How well do first-principles methods describe C10H10Br4Cl2N2O2U (P-1)?

Volume
- calculated, r2SCAN+rVV10: 15.05 Å³/atom
- measured: 15.84 Å³/atom (293 K, diffraction)